Mo₄TaW (space group Cmmm, orthorhombic) (-3% biaxial strain in the (010) plane, other dimensions held) was studied in HSE06, where its lowest zone-center optical phonon frequency (negative if imaginary) equals 152.6 cm^-1.

IrLiSe₂ (space group R3̄m, rhombohedral) (+1.5% biaxial strain in the (11-20) plane) was studied in WC, where its theoretical electronic band gap equals 0.64 eV.

PTa (space group I4₁md, tetragonal) (-1.2% uniaxial strain along [001]) was studied in revTPSS, where its atomic volume equals 15.4 A^3/atom.

GaInO₈Sb₂ (space group P1̄, triclinic) was studied in r2SCAN+D3(BJ), where its relative permittivity ε_r (electronic contribution, averaged over directions) equals 4.110 and its zero-frequency electronic refractive index (directional average) equals 2.027.

Ag2CdGeSeTe3 (space group Cm) (+1% uniaxial strain along [100]) was studied in MACE-MPA-0 (machine-learned potential), where its atomic volume equals 32.0 A^3/atom.

AlBa₂Zn₂ (space group Immm, orthorhombic) was studied in r2SCAN, where its ρ equals 4.737 g/cm^3, its avg. NN distance r_NN equals 2.958 Å, its lattice constant a equals 4.501 Å, its b-axis length equals 6.449 Å, its cell parameter along the c axis equals 10.45 Å and its average distance from the Ba site to its 15 nearest neighbors equals 3.819 Å.

Within r2SCAN, AsNb (space group I4₁md, tetragonal) (+2% biaxial strain in the (110) plane, other dimensions held) (remark: without LO-TO splitting) is found to have a highest Γ-point phonon frequency of 254 cm^-1. In experiments on unstrained AsNb (non-centrosymmetric body-centred tetragonal (AsNb type), I41md), the highest zone-centre phonon is 268.2 cm⁻¹ (single crystal, 300 K, polarized micro-Raman).

Cu₂GeSe₃TeZn (space group Cm, monoclinic) was studied in PET-OMat-S+D3(BJ) (machine-learned potential), where its formation energy equals -0.25 eV/atom.